{"compound": "manganese disulfide (MnS₂)", "space_group": "#58", "method": "r²SCAN", "atomic volume [Å³/atom]": 18.8, "experiment": "MnS2 (Pa-3): volume = 18.76 Å³/atom (diffraction)"}
{"compound": "Ba1 Mg5", "space_group": "#191", "method": "r²SCAN", "atomic volume [Å³/atom]": 29.2}
{"compound": "Br1 I3 Tl4", "space_group": "#229", "method": "r2SCAN+rVV10", "atomic volume [Å³/atom]": 35.3}
{"compound": "Cs3MgGe2Br9", "space_group": "R3m", "method": "r²SCAN", "atomic volume [Å³/atom]": 35.4}
{"compound": "delafossite CuRhO₂", "method": "HSE", "atomic volume [Å³/atom]": 11.7, "experiment": "volume = 11.71 Å³/atom (diffraction)"}
{"compound": "B2 Lu1 Mn3", "space_group": "#191", "method": "r²SCAN", "atomic volume [Å³/atom]": 11.9}
{"compound": "Na2Ca(CO3)2", "space_group": "P1", "method": "r²SCAN", "atomic volume [Å³/atom]": 12.0, "experiment": "Na2Ca(CO3)2 (Pbca): volume = 12.20 Å³/atom (296 K, diffraction)"}
{"compound": "Ag1 I1 P8", "space_group": "#7", "method": "r²SCAN", "atomic volume [Å³/atom]": 26.7}
{"compound": "MgZnP", "space_group": "P-3m1", "method": "r²SCAN", "atomic volume [Å³/atom]": 20.4}
{"compound": "Ir1 Pa3", "space_group": "#63", "method": "r²SCAN", "atomic volume [Å³/atom]": 23.3}
{"compound": "NbO(PO4)", "space_group": "C2/m", "method": "r²SCAN", "atomic volume [Å³/atom]": 13.3, "experiment": "NbO(PO4) (P4/n): volume = 11.97 Å³/atom (298 K, diffraction)"}
{"compound": "Ag2 I2 Te1 Zn1", "space_group": "#156", "method": "r2SCAN+rVV10", "atomic volume [Å³/atom]": 32.0}
{"compound": "As1 Sb1 Te3", "space_group": "#156", "method": "optB86b-vdW", "atomic volume [Å³/atom]": 30.9}
{"compound": "As1 Nb1 O6 Rb2", "space_group": "#20", "method": "r²SCAN", "atomic volume [Å³/atom]": 17.7}
{"compound": "Ac2 O2 Te1", "space_group": "#38", "method": "r2SCAN+rVV10", "atomic volume [Å³/atom]": 26.2}
{"compound": "C54 titanium digermanide", "method": "r²SCAN", "atomic volume [Å³/atom]": 15.8, "experiment": "volume = 15.97 Å³/atom (diffraction)"}
{"compound": "ThCuSnH", "space_group": "P3m1", "method": "r²SCAN", "atomic volume [Å³/atom]": 18.1}
{"compound": "C4 Co1 Na1 O4", "space_group": "#215", "method": "r²SCAN", "atomic volume [Å³/atom]": 21.1, "experiment": "C4 Co1 Na1 O4 (Pbcm): volume = 17.49 Å³/atom (diffraction)"}
{"compound": "Cu1 Mg1 Sn1", "space_group": "#131", "method": "r²SCAN", "atomic volume [Å³/atom]": 19.8, "experiment": "Cu1 Mg1 Sn1 (F-43m): volume = 20.09 Å³/atom (diffraction)"}
{"compound": "wurtzite manganese monoxide", "method": "r²SCAN", "atomic volume [Å³/atom]": 12.8, "experiment": "volume = 13.26 Å³/atom (diffraction)"}
{"compound": "BaZnO2", "space_group": "Pnma", "method": "r²SCAN", "atomic volume [Å³/atom]": 15.8, "experiment": "BaZnO2 (P3121): volume = 17.00 Å³/atom (diffraction)"}
{"compound": "CsCl-type cesium hydride", "space_group": "#221", "method": "r²SCAN", "atomic volume [Å³/atom]": 27.8, "experiment": "CsH (Fm-3m): volume = 32.40 Å³/atom (diffraction)"}
{"compound": "alpha-aluminium fluoride", "space_group": "#167", "method": "r2SCAN+rVV10", "atomic volume [Å³/atom]": 10.4, "experiment": "volume = 10.90 Å³/atom (diffraction)"}
{"compound": "In2 Mg1 Na1", "space_group": "#123", "method": "r²SCAN", "atomic volume [Å³/atom]": 24.3}